C28H22O2S4 (P21/c): calculated and measured properties

### Volume
| source | value | notes |
|---|---|---|
| rVV10 | 10.55 Å³/atom | calculated |
| r2SCAN+D3(BJ)-ATM | 10.68 Å³/atom | calculated |
| r2SCAN+rVV10 | 10.47 Å³/atom | calculated |
| LDA | 9.896 Å³/atom | calculated |
| r2SCAN+D3(BJ) | 10.54 Å³/atom | calculated |
| lab | 10.96 Å³/atom | 173 K, diffraction |